## PtIr [P3̄m1]
PBE results
D(E) averaged from about 0.2 eV below to about 0.2 eV above EF: 1.290 states/eV per atom
mean Fermi velocity ⟨vF⟩: 4.047 10⁵ m/s

## NbZrSi₂O₈ [I4̄m2], +3% biaxial strain in the (110) plane
PET-OMAD-S (machine-learned potential) results
mean atomic volume: 10.9 Å^3/atom

## W3Ge2Si4 [Cm]
PBE results
remark: doubtful
D(E) averaged from about 0.2 eV below to about 0.2 eV above EF: 0.126 states/eV per atom

## TaNbZr₂Si₄ [Pmmm], at 2.5 GPa
PBEsol results
D(E) averaged from about 0.2 eV below to about 0.2 eV above EF: 0.456 states/eV per atom

## La2AlInGeSi [Imm2], +0.75% uniaxial strain along [100]
PET-OMat-S (machine-learned potential) results
strain energy Es: 0.307 meV/atom
σ (uniaxial, tension positive): 0.509 GPa

## ScCu₂AlO₄ [P312]
SevenNet-0 (machine-learned potential) results
bulk modulus B: 138 GPa

## Sc₃Co₂Ge₃ [Cmcm]
PBE results
mean atomic volume: 16.6 Å^3/atom
measured: volume = 16.76 Å³/atom (diffraction)

## AlInGa₂Zn₂O₈ [Pm], -1.5% uniaxial strain along [100]
PBEsol results
mean atomic volume: 10.9 Å^3/atom

## HfSi2N4 [R3m]
PBEsol results
remark: doubtful
direction-averaged hole mass mh (harmonic mean): 1.201 m0

## high quartz (silica), +4.5% uniaxial strain along [1-100], other dimensions held
HSE06 results
calculated band-gap energy: 7.05 eV
measured: SiO2 (P3221): optical gap = 8.5 eV (the onset of absorption, not the exciton's peak, at 80 K, by optical absorption, on a single crystal)

## Ni7Al2Si2 [P-6m2]
MACE-MPA-0 (machine-learned potential) results
E_form: -0.47 eV atom⁻¹

## Pt3S2Se4 [P-3m1]
r2SCAN+D3(BJ)+SOC results
remark: doubtful: it includes the strain energy of another functional's geometry
E_form: -0.43 eV atom⁻¹

## Li₃Bi (lithium bismuthide) [P6₃/mmc], +0.8% uniaxial strain along [11-20]
PBEsol results
mean atomic volume: 20.6 Å^3/atom

## CdBe₃SSe₃ [R3m]
PET-OMAD-S (machine-learned potential) results
Hill shear modulus: 34.62 GPa
Hill-averaged Young's modulus: 89.55 GPa
C11: 122.1 GPa
C12: 46.37 GPa
C13: 45.49 GPa
C33: 131.5 GPa

## Pb₂ZrTiO₆ (PZT 50/50) [R3m], -2% uniaxial strain along [0001]
PBEsol results
direction-averaged hole mass mh (harmonic mean): 0.571 m0
strain energy Es: 3.012 meV/atom
σ (uniaxial, tension positive): -3.377 GPa

## AuCu₃Sn₄ [C2/m], +1.5% shear strain between [010] and [100]
PBEsol results
D(E) averaged from about 0.2 eV below to about 0.2 eV above EF: 0.317 states/eV per atom
strain energy Es: 0.485 meV/atom

## AlB2N3 [Fmm2]
rev-vdW-DF2 results
mean atomic volume: 10.1 Å^3/atom

## GeSi₃O₈ [Cmmm], +3% biaxial strain in the (001) plane, other dimensions held
PET-MAD-S 1.6 (machine-learned potential) results
strain energy Es: 23.14 meV/atom
average of the two in-plane principal stresses (tension taken as positive): 13.73 GPa

## Ta₃Ru₅B₂ [P4/mbm], -2.4% uniaxial strain along [110]
PBE results
remark: doubtful: the k-mesh, or the interpolation on it, may be too coarse
cell length c: 3.024 Å
crystallographic density Dx: 13.38 g/cc
mean nearest-neighbour distance: 2.328 Å
minimum first-shell coordination distance d_min of B: 2.176 Å
largest B–ligand distance in the first coordination shell: 2.218 Å
average transverse strain: 0.649 %

## Ag3Co3Sn2 [R-3m]
PBEsol results
net magnetization: 0.40 μ_B/atom

## YNi₉In₂ [P4/mbm]
PBE results
largest single-site spin moment (m_max): 0.210 μB

## MnCoNi₆ [P4/mmm]
PBE results
E_form: -0.05 eV atom⁻¹

## InGaS₂, atomically thin sheet, -1% biaxial strain in its plane
PBEsol results
strain energy Es: 1.997 meV/atom
mean in-plane 2D stress (positive = tensile): -0.982 N/m

## TaSi₃C₄ [P3m1]
r2SCAN+rVV10 results
D(E) averaged from about 0.4 eV below to about 0.4 eV above EF: 0.134 states/eV per atom